Calculated properties

According to DSH, tetragonal LiLa2AgO2Se2 (space group P-4m2) (with the lattice vectors of LiLa2AgO2S2) has a theoretical Eg of 3.66 eV.

According to HSE06+D3, monoclinic Bi6Se4S2Te3 (space group Cm) has a theoretical Eg of 1.55 eV.

According to WC, trigonal Ni2In3 (space group P-3m1) has a theoretical Eg of 0.00 eV.

According to MS-B86bl, ZnV2O4 (space group I41/amd) has a theoretical Eg of 0.00 eV.

At the HSE06+D3 level, CBrF3 (space group Cmc21) shows a theoretical Eg of 6.66 eV.

According to r2SCAN+SOC, cubic Cu7In (space group Fm-3m) has a theoretical Eg of 0.00 eV.

At the QSGW level, orthorhombic Se (space group C2221) (-1% uniaxial strain parallel to [010]) shows a theoretical Eg of 1.86 eV. Experiment gives unstrained Se (P3121) a band gap of 1.8 eV (0 K).

According to HSE06, orthorhombic Li9BiSb2 (space group Immm) (biaxial ε∥ = -1.5%, (001) plane) has a theoretical Eg of 0.98 eV.

At the GGA-PBEsol level, Mg2Zr2Mn (space group I4/mmm) (-3% uniaxial strain along [110]) shows a theoretical Eg of 0.00 eV.

According to LDA, trigonal Cd3Hg2ZnTe6 (space group P3m1) has a theoretical Eg of 0.00 eV.

At the r2SCANh level, orthorhombic Sr3SiO (space group Imma) shows a theoretical Eg of 0.75 eV. In the lab, Sr3SiO (Pnma) shows a band gap of 0.84 eV (powder, diffuse reflectance).

At the HSEsol level, TiNiGe half-Heusler (uniaxially strained by +2.4% along [111], zero transverse strain) shows a theoretical Eg of 0.79 eV.

At the HSE06 level, orthorhombic MgZn3S2Se2 (space group Pmm2) shows a theoretical Eg of 2.88 eV.

At the WC level, MgCd2Hg2Se5 (space group I-4m2) shows a theoretical Eg of 0.20 eV.

According to HSE06, monoclinic Nb3Hf2Ta3C8 (space group P2/m) has a theoretical Eg of 0.00 eV.

At the HISS level, tetragonal Fe2WCSn (space group P4/mmm) (under biaxial strain of +2% in the (001) plane, other dimensions fixed) shows a theoretical Eg of 0.00 eV.

According to r²SCAN, monoclinic La4N2O3 (space group C2/m) has a theoretical Eg of 1.94 eV.

At the TM level, Hf3PtS8 (space group P-3m1) shows a theoretical Eg of 0.86 eV.

According to GGA-PBEsol, tetragonal LiAgCrO4 (space group I-4) (+1.2% uniaxial strain parallel to [001]) has a theoretical Eg of 1.50 eV.

According to SCAN0, tetragonal Ba2AgSbO6 (space group I4/m) (-1.2% uniaxial strain parallel to [001]) has a theoretical Eg of 2.91 eV.

According to GGA-PBEsol, tetragonal Zr2RuGe2 (space group P4/mbm) (-0.5% uniaxial strain parallel to [110]) has a theoretical Eg of 0.00 eV.

At the WC level, orthorhombic ScTaO4 (space group Cmmm) (+1% uniaxial strain parallel to [010]) shows a theoretical Eg of 2.60 eV.

At the HSE12 level, LaMnSiN (space group P4/nmm) (spins alternating (110) planes) shows a theoretical Eg of 0.00 eV.

According to LDA, CO2-III (space group Cmce) has a theoretical Eg of 6.48 eV.

At the LDA level, rhombohedral Sr4Te3 (space group R-3m) shows a theoretical Eg of 0.00 eV.

According to HSE06, rhombohedral CoSnO3 (space group R-3) has a theoretical Eg of 2.76 eV.

At the M06-2X level, Cs2Sr2AsSb (space group P4mm) shows a theoretical Eg of 3.47 eV.

According to WC, rhombohedral AuSbO2 (space group R-3m) (biaxial ε∥ = -1%, (0001) plane) has a theoretical Eg of 0.00 eV.

According to OFR2, orthorhombic MoOs3 (space group Pmmn) (biaxial ε∥ = +0.75%, (100) plane) has a theoretical Eg of 0.00 eV.

At the HSE06 level, UCuSn (space group P63/mmc) (+1% biaxial strain in the (0001) plane) shows a theoretical Eg of 0.00 eV. When unstrained UCuSn (CaIn2 type, P63/mmc) is measured, the band gap is 0 eV (a metal, no gap).

At the HSE06+D3(BJ) level, monoclinic C3H5AuClN (space group P21/m) shows a theoretical Eg of 4.72 eV.

At the LDA level, Sn3SeTe2 (space group P-3m1) (P3m1 order with 17% unlike pairs) shows a theoretical Eg of 0.00 eV.